When rock-salt NbN is calculated with PBEsol, the bulk modulus B_0 is 336 GPa. Experimentally, it has a bulk modulus of 292 GPa (single crystal, from measured single-crystal elastic constants).
When IrCu4Al5 in C2/m is calculated with PBEsol, the bulk modulus B_0 is 139 GPa.